[r²SCAN+rVV10] D022 TaAl3 (I4/mmm): E_f = -0.37 eV per atom [experiment: formation enthalpy = -26.1 kcal/mol (298 K)]
[DFT (LDA)] rhombohedral Pt2CoPdSi8 (R-3m) (remark: doubtful: it includes the strain energy of another functional's geometry): E_f = -0.46 eV per atom
[AM05] hexagonal SnGe2 (P-6m2): E_f = 0.06 eV per atom
[WC] trigonal Ti3Mo3Al2C4 (P3m1) (remark: doubtful: it includes the strain energy of another functional's geometry): E_f = -0.54 eV per atom
[DFT-PBE] orthorhombic HfZr3S8 (Amm2) (remark: doubtful: it includes the strain energy of another functional's geometry): E_f = -1.38 eV per atom
[PET-OMat-S (machine-learned potential)] trigonal YGa2Al3N6 (P3m1): E_f = -1.04 eV per atom
[PET-OMAD-S+D3(BJ) (machine-learned potential)] InPS2Te2 (C2) (remark: doubtful: it relaxed to a cell whose proportions differ from the given one's by over 8%): E_f = -0.13 eV per atom
[DFT-PBE] BaCuPbO4 (I4mm) (remark: doubtful: it includes the strain energy of another functional's geometry): E_f = -1.20 eV per atom
[vdW-DF] SrPbSn2O6 (Amm2): E_f = -1.85 eV per atom
[MACE-MPA-0 (machine-learned potential)] trigonal AlInP2 (P3m1): E_f = -0.20 eV per atom
[DFT-PBE] orthorhombic Ag2Bi2Se3S (Imm2): E_f = -0.22 eV per atom
[DFT (r2SCAN)] trigonal WSnS3Se (P3m1) (remark: doubtful: it includes the strain energy of another functional's geometry): E_f = -0.38 eV per atom
[revTPSS] orthorhombic FeCoPt (Imm2) (remark: doubtful: it includes the strain energy of another functional's geometry): E_f = -0.08 eV per atom
[DFT-PBE] LaYSc2O6 (P4/mmm) (remark: doubtful: it includes the strain energy of another functional's geometry): E_f = -3.39 eV per atom
[DFT (LDA)] tetragonal NbAs (niobium arsenide) (I4_1md): E_f = -0.77 eV per atom
[DFT-PBEsol] TiCu (P-6m2) (remark: doubtful: it includes the strain energy of another functional's geometry): E_f = 0.11 eV per atom [experiment: TiCu (P4/nmm): formation enthalpy = -22.25 kJ/mol, or -0.1153 eV/atom (calorimetry)]
[rVV10] trigonal Sn4GeSe10 (P-3m1) (remark: doubtful: it includes the strain energy of another functional's geometry): E_f = -0.23 eV per atom
[DFT-PBE] orthorhombic TaAlB4 (Pmmm): E_f = -0.30 eV per atom
[AM05] CoCu (P63/mmc) (remark: doubtful: it includes the strain energy of another functional's geometry): E_f = 0.15 eV per atom
[DFT-PBE] Pb3HgSTe3 (P3m1): E_f = -0.23 eV per atom
[DFT-PBE] monoclinic Sn2GeSi (Pm): E_f = 0.09 eV per atom
[DFT (LDA)] trigonal Ge2Al2S5 (P-3m1) (remark: doubtful: it includes the strain energy of another functional's geometry): E_f = -0.75 eV per atom
[DFT-PBE] VIrSb (Pbca): E_f = -0.05 eV per atom
[AM05] Ge3Si3C (Cm) (remark: doubtful: it includes the strain energy of another functional's geometry): E_f = 0.23 eV per atom
[MACE-MPA-0 (machine-learned potential)] tetragonal PbHfO3 (lead hafnate) (P4mm): E_f = -2.73 eV per atom
[DFT-PBE] HfTi (C2) (remark: doubtful: it includes the strain energy of another functional's geometry): E_f = 0.04 eV per atom
[DFT-PBE] orthorhombic YSc2InN4 (Cmme) (remark: doubtful: it includes the strain energy of another functional's geometry): E_f = -1.25 eV per atom
[MACE-MPA-0+D3(BJ) (machine-learned potential)] orthorhombic AlTaO4 (aluminum tantalate) (Pbcn): E_f = -3.15 eV per atom
[DFT (r2SCAN)] WNbSSe3, ultrathin sheet (remark: doubtful: it includes the strain energy of another functional's geometry): E_f = -0.82 eV per atom
[DFT (LDA)] trigonal Ge2Y2Te5 (P-3m1): E_f = -0.78 eV per atom
[DFT-PBEsol] tetragonal Sr2ZrTiO6 (P4/mmm): E_f = -3.30 eV per atom
[DFT-PBEsol] tetragonal Sr2HfRuO6 (P4/mmm) (remark: not the ground state): E_f = -2.67 eV per atom